AgAlTe2 (space group Pmn21); SevenNet-0 (machine-learned potential); cell volume per atom: 31.9 Å^3/atom [experiment: AgAlTe2 (I-42d): volume 29.31 Å³/atom (diffraction)]
CsBH4 (space group F-43m), (110) surface, 12.8 Å film; rev-vdW-DF2; VBM depth below vacuum: 6.31 eV
lanthanum tin oxide (La₆SnO₁₂) (space group R3̄); PBEsol; density of states within about 0.4 eV of the Fermi energy: 1.000 states/eV per atom
intermetallic Ir₄CoAl₅ (space group P4/mmm); BEEF-vdW; magnetization M: 0.04 Bohr magnetons per atom
intermetallic Y₂Pd₂Au (space group P4/mbm); r2SCAN (remark: doubtful); density of states within about 0.2 eV of the Fermi energy: 0.520 states/eV per atom
intermetallic Rh₂Pt(100) surface (space group I4/mmm), 6.8 Å film; MACE-MPA-0 (machine-learned potential); γ_surf: 2.23 J m-2
lanthanum gold zinc arsenide (LaAuZnAs₂) (space group P3m1), (112̄0)-oriented surface, 4.3 Å film; r2SCAN; γ_surf: 0.59 J m-2
scandium hafnium telluride (ScHf₃Te₈) (space group C2/m); rVV10; ΔHf: -0.80 eV/atom